Calculated properties

DFT-r2SCAN gives ordered Sn0.5Ge2.5N4 (Pm, No. 6) ((001) biaxial strain, ε = -1.2%) a volume of 12.8 Å³ per atom.
Experiment gives NbC (Fm-3m) a density of 7.6 g/cm³ (given as specific gravity) and a = 4.47 Å (rock salt cubic, powder, X-ray diffraction). DFT-PBE gives B1 NbC a density of 7.724 g/cm³, a mean distance to the nearest neighbour of 2.243 Å, a lattice constant a of 4.485 Å and a mean distance from the Nb site to its 6 nearest neighbours of 2.243 Å.
DFT-PBEsol predicts that ordered In1.5Al0.5O3 (R3, No. 146) (remark: doubtful) has a hole mass (harmonic mean over directions) of 2.467 m_e.
PBE+D3(BJ) predicts that TaSe2 (P63/mmc, No. 194) (at the lattice parameters of TaS2) has a mean distance to the nearest neighbour of 2.552 Å and a mean distance from the Se site to its 3 nearest neighbours of 2.552 Å.
SevenNet-0 (machine-learned potential) gives LaSrAlTiO6 (F-43m) a shear modulus (Hill average) of 98.63 GPa, a Young's modulus (Hill average) of 249.7 GPa, an elastic constant C11 of 291.5 GPa, an elastic constant C12 of 121.0 GPa, an elastic constant C44 of 108.7 GPa and a Poisson's ratio (Hill average) of 0.266.
In the lab, Y (P63/mmc) at ambient pressure shows a volume of 33.01 Å³/atom (diffraction). DFT-PBE predicts that hexagonal close-packed Y (under an applied pressure of 4.5 GPa) has a volume of 29.8 Å³ per atom.
As measured, unstrained Li (Fm-3m) has a volume of 21.35 Å³/atom (diffraction). PET-MAD-S 1.6 (machine-learned potential) gives Li (Fm-3m) (+1% biaxial strain in the (111) plane) a volume of 21.3 Å³ per atom.
DFT-PBE gives 6H-SiC (P63mc, No. 186) (initial symmetry P63mc) (remark: doubtful: it includes the strain energy of another functional's geometry) an energy relative to the P3m1 structure of -0.33 meV/atom.
DFT-PBEsol gives NiPt2Co6Fe5 (P4mm, No. 99) ([110] axis strained uniaxially by +3%) a magnetic moment of 1.80 μB per atom.
DFT-r2SCAN predicts that Li3PS4 (I-42m, No. 121) ([110] axis strained uniaxially by +2%) (remark: doubtful) has a hole mass (harmonic mean over directions) of 1.315 m_e.
As measured, Cd0.2Zn0.8Se (alloy, zincblende, F-43m) has a band gap of 2.37 eV (film, 300 K, spectroscopic ellipsometry). AM05 predicts that ordered Cd0.2Zn0.8Se (I-4m2, No. 119) has a theoretical smallest direct gap of 0.856 eV.
PBE+D3(BJ) gives MgSn5O6 (P4mm, No. 99) ((001) biaxial strain, ε = +0.8%) an electron effective mass of 0.34 electron masses.
PET-MAD-S 1.6 (machine-learned potential) gives ordered Sc0.5In0.5N (C2/m, No. 12) a volume of 11.9 Å³ per atom.
DFT-PBEsol gives VMoNb2O8 (Cmm2, No. 35) (remark: not the ground state) a density of states within about 0.4 eV of the Fermi level of 0.413 states/eV per atom, a spin polarisation near the Fermi level of 13.52 % and a largest spin moment on one atom of 1.108 μB.
PBE+U predicts that Li2FeNiF6 (P-1) has a lattice constant a of 5.191 Å, a lattice constant b of 5.221 Å and a lattice constant c of 5.568 Å.
TPSS gives TaScO4 (Pc, No. 7) (under an applied pressure of 3 GPa) (remark: doubtful) a hole mass (harmonic mean over directions) of 4.456 m_e.
PET-OMat-S (machine-learned potential) predicts that Al3CuNiCo (P4mm, No. 99) (remark: without LO-TO splitting) has a highest zone-center phonon of 353 cm⁻¹.
As measured, Sb2Te3 (R-3m) at ambient pressure has a density of 6.5 g/cm³ (300 K). As measured, Sb2Te3 (trigonal, R-3m) at ambient pressure has a = 4.252 Å. PBE+D3(BJ) predicts that Sb2Te3 (R-3m) (at 2 GPa) has a lattice constant a of 4.221 Å, a lattice constant c of 29.31 Å, a density of 6.898 g/cm³, a mean distance to the nearest neighbour of 3.011 Å and a shortest distance from Sb to another atom of 2.984 Å.
vdW-DF-cx gives Mo3TaS8 (P-6m2, No. 187) a density of states within about 0.4 eV of the Fermi level of 0.174 states/eV per atom.
DFT-PBE gives Co3Mn3C8 (R-3m, No. 166) a formation energy of 1.04 eV per atom.
DFT-PBE gives Sn2WFe (P21, No. 4) ((010) biaxial strain, ε = +0.8%) a lattice constant a of 5.373 Å, a lattice constant b of 5.085 Å, a lattice constant c of 5.380 Å, a density of 10.80 g/cm³, a mean distance to the nearest neighbour of 2.673 Å and a shortest distance from W to its first shell of neighbours of 2.761 Å.
DFT-PBEsol predicts that GeC3O8 (C2, No. 5) has a formation energy of -1.13 eV per atom.
Experimentally, unstrained CrBr3 (R-3) has an optical gap of 1.68 eV (4.2 K, optical absorption). PBE0 gives CrBr3 (R-3) (-1.5% biaxial strain in the (0001) plane) a theoretical band gap of 3.58 eV.
PET-OMat-S (machine-learned potential) predicts that Co2RuMnGe2 (P-3m1, No. 164) has a shear modulus (Hill average) of 73.81 GPa, a Young's modulus (Hill average) of 195.1 GPa, an elastic constant C11 of 309.7 GPa, an elastic constant C12 of 138.2 GPa, an elastic constant C13 of 125.9 GPa and an elastic constant C33 of 254.5 GPa.